Calculated properties

Within WC, MnFePd3Ni3 [P4mm] is found to have a calculated band-gap energy of 0.00 eV.

AgY3S3TeSe [P-6] was studied in HSE06@PBE, where its calculated band-gap energy equals 2.49 eV.

Within GGA-PBEsol, Pb2SSe [R-3m] (+1% biaxial strain in the (0001) plane) (remark: doubtful: the gap is so narrow that the bands may be crossed or inverted) is found to have a calculated band-gap energy of 0.09 eV. Experiment gives unstrained PbS0.5Se0.5 (alloy, Fm-3m) a band gap of 0.33 eV (300 K).

Within GW (G₀W₀@PBE), KI [P6_3/mmc] is found to have a calculated band-gap energy of 5.84 eV. In the lab, KI (rocksalt, Fm-3m) shows a band gap of 6.3 eV (80 K, direct, Γ15(3/2)-Γ1 interband threshold, optical absorption).

Within WC, PtSn4 [Ccce] is found to have a calculated band-gap energy of 0.00 eV. Experiment gives it a band gap of 0 eV (orthorhombic PtSn4 type, metallic, no gap).

La3Pd3As4 [I-43d] was studied in HSE03, where its calculated band-gap energy equals 0.00 eV.

Within LDA+U, LaNaOS [P4/nmm] is found to have a calculated band-gap energy of 2.93 eV.

Within GGA-PBEsol, RbBe2BO3F2 [R32] (under uniaxial strain of -1% in the [0001] direction) is found to have a calculated band-gap energy of 6.12 eV. Measurements on unstrained RbBe2BO3F2 (R32) find an optical gap of 8.18 eV (UV absorption edge).

Within GGA-PBEsol, anatase TiO2 [I41/amd] (-0.75% uniaxial strain along [001]) is found to have a calculated band-gap energy of 2.03 eV. As measured, unstrained TiO2 (anatase, I41/amd) has a band gap of 3.28 eV (commercial powder, 9 m2/g).

zinc-blende CdTe [F-43m] (-1% biaxial strain in the (110) plane) was studied in B3LYP, where its calculated band-gap energy equals 1.90 eV. Measurements on unstrained CdTe (F-43m) find a band gap of 1.51 eV (single crystal, 300 K, optical absorption).

Within GGA-PBEsol, InCu3O2 [R-3m] (biaxially strained by +1.6% in the (0001) plane) is found to have a calculated band-gap energy of 0.00 eV.

Within GGA-PBE, beta′-AgZn (biaxially strained by -2% in the (001) plane) is found to have a calculated band-gap energy of 0.00 eV. Experiment gives unstrained AgZn (phase not stated) a band gap of 0 eV (metallic, no gap).

Within GGA-PBE, HfNbO4 [P-4m2] (biaxially strained by +1% in the (001) plane) is found to have a calculated band-gap energy of 0.00 eV.

Within GGA-PBEsol, RhCu5Al6 [Pmmm] is found to have a calculated band-gap energy of 0.00 eV.

LuYAl2O6 [R32] (biaxially strained by +0.5% in the (10-10) plane) was studied in GGA-PBEsol (remark: doubtful: the cells may differ in a second way, such as a distortion that only some of them made, so their differences needn't come from the stated change), where its calculated band-gap energy equals 5.04 eV.

Within PBE0@PBE, cubic CsO4Cl [F-43m] (+1.6% biaxial strain in the (001) plane) is found to have a calculated band-gap energy of 7.91 eV.